Calculated properties

CuZn3Sn2 (space group No. 25) (under biaxial strain of +1.5% in the (100) plane) was studied in DFT (PBEsol), where its lattice parameter along the a axis equals 2.880 Å, its b-axis length equals 6.349 Å, its c equals 6.250 Å, its theoretical density equals 7.225 g/cm3, its ⟨dNN⟩ equals 2.597 Å and its minimum first-shell coordination distance d_min of Cu equals 2.445 Å. CoCuIn2 (space group No. 187) (under an applied pressure of 12 GPa) was studied in DFT (PBEsol), where its lattice parameter along the a axis equals 2.919 Å, its c equals 8.036 Å, its theoretical density equals 9.859 g/cm3, its ⟨dNN⟩ equals 2.598 Å, its minimum first-shell coordination distance d_min of Cu equals 2.673 Å and its first-shell Cu bond distance (max.) equals 2.919 Å. NbTi3O8 (space group C2/m) (+0.75% biaxial strain in the (001) plane) was studied in DFT (PBE), where its lattice parameter along the a axis equals 9.483 Å, its b-axis length equals 6.031 Å, its c equals 4.663 Å, its theoretical density equals 4.539 g/cm3, its ⟨dNN⟩ equals 1.991 Å and its minimum first-shell coordination distance d_min of Nb equals 2.002 Å. 4H-SiC (under biaxial strain of +3.6% in the (0001) plane) was studied in DFT (PBE), where its lattice parameter along the a axis equals 3.204 Å, its c equals 10.06 Å, its theoretical density equals 2.977 g/cm3, its ⟨dNN⟩ equals 1.906 Å, its minimum first-shell coordination distance d_min of C equals 1.903 Å and its first-shell C bond distance (max.) equals 1.949 Å. Experiment gives unstrained SiC (4-layer polytype, P63mc) a density of 3.21 g/cm³ (ceramic, sintered, mixed 4H/6H, powder with 0.6 wt% O). Experiment gives unstrained SiC (4H, P63mc) a = 3.08 Å (may contain about 1 at% Al, X-ray diffraction). InSb (under biaxial strain of +2% in the (111) plane) was studied in DFT (PBE), where its lattice parameter along the a axis equals 6.700 Å, its theoretical density equals 5.227 g/cm3, its ⟨dNN⟩ equals 2.878 Å, its minimum first-shell coordination distance d_min of Sb equals 2.878 Å, its first-shell Sb bond distance (max.) equals 2.909 Å and its strain perpendicular to the (111) plane equals -1.116 %. Experiment gives unstrained InSb (F-43m) a = 6.47 Å (single crystal, 300 K). Experiment gives unstrained InSb (zincblende, F-43m) a density of 5780 kg/m³ (298 K). RbNaH2O2 (space group No. 6) (under biaxial strain of +3% in the (001) plane) was studied in DFT (PBE), where its lattice parameter along the a axis equals 4.423 Å, its b-axis length equals 4.253 Å, its c equals 6.090 Å, its theoretical density equals 2.177 g/cm3, its ⟨dNN⟩ equals 1.504 Å and its minimum first-shell coordination distance d_min of Rb equals 2.959 Å. Within DFT (LDA), Li2NaBi (space group No. 225) is found to have a lattice parameter along the a axis of 6.800 Å, a theoretical density of 5.194 g/cm3 and a ⟨dNN⟩ of 2.944 Å. Ni2CuSn (space group No. 40) was studied in DFT (PBEsol), where its lattice parameter along the a axis equals 4.240 Å, its b-axis length equals 9.216 Å, its c equals 5.253 Å, its theoretical density equals 9.698 g/cm3, its ⟨dNN⟩ equals 2.531 Å and its minimum first-shell coordination distance d_min of Cu equals 2.504 Å. In2AlN3 (space group Cmc21) (-1.6% biaxial strain in the (100) plane) was studied in DFT (PBE), where its lattice parameter along the a axis equals 10.43 Å, its b-axis length equals 5.833 Å, its c equals 5.416 Å, its theoretical density equals 6.020 g/cm3, its ⟨dNN⟩ equals 1.988 Å and its minimum first-shell coordination distance d_min of In equals 2.170 Å. half-Heusler ThPtSn was studied in DFT (r2SCAN), where its lattice parameter along the a axis equals 6.797 Å, its theoretical density equals 11.54 g/cm3 and its ⟨dNN⟩ equals 2.943 Å. Measurements on ThPtSn (F-43m) find a = 6.736 Å. Ti2NbVN4 (space group No. 47) (under biaxial strain of -3% in the (001) plane) was studied in DFT (r2SCAN), where its lattice parameter along the a axis equals 2.911 Å, its b-axis length equals 4.141 Å, its c equals 6.176 Å, its theoretical density equals 6.592 g/cm3, its ⟨dNN⟩ equals 2.067 Å and its minimum first-shell coordination distance d_min of N equals 2.062 Å. SnS2 (space group No. 227) was studied in DFT (PBE), where its lattice parameter along the a axis equals 10.54 Å, its theoretical density equals 4.144 g/cm3 and its ⟨dNN⟩ equals 2.602 Å. Experimentally, SnS2 (hexagonal, P-3m1) has a density of 4.5 g/cm³. Within DFT (PBEsol), Co2Ni3Si10 (space group Immm) (-1% biaxial strain in the (001) plane) is found to have a lattice parameter along the a axis of 3.739 Å, a b-axis length of 5.283 Å, a c of 19.03 Å, a theoretical density of 5.079 g/cm3, a ⟨dNN⟩ of 2.281 Å and a minimum first-shell coordination distance d_min of Ni of 2.291 Å. alpha-Ta5Si3 (under biaxial strain of +1.6% in the (001) plane) was studied in DFT (PBEsol), where its lattice parameter along the a axis equals 6.609 Å, its c equals 11.68 Å, its theoretical density equals 12.87 g/cm3, its ⟨dNN⟩ equals 2.573 Å, its minimum first-shell coordination distance d_min of Si equals 2.436 Å and its first-shell Si bond distance (max.) equals 2.921 Å. In the lab, unstrained Ta5Si3 (I4/mcm) shows a density of 13.06 g/cm³ (given as specific gravity). In the lab, unstrained Ta5Si3 (T2, tetragonal, I4/mcm) shows a = 6.516 Å. TaNb (space group No. 221) (under an applied pressure of 4 GPa) was studied in DFT (PBE), where its lattice parameter along the a axis equals 3.290 Å, its theoretical density equals 12.77 g/cm3, its ⟨dNN⟩ equals 2.849 Å and its mean Ta-site bond distance (CN = 8) equals 2.849 Å. Within DFT (PBEsol), Bi7Br3 (space group No. 12) is found to have a lattice parameter along the a axis of 17.98 Å, a b-axis length of 4.983 Å, a c of 7.487 Å, a theoretical density of 8.601 g/cm3, a ⟨dNN⟩ of 2.993 Å and a ∠(a, c) of the conventional cell of 101.6 deg.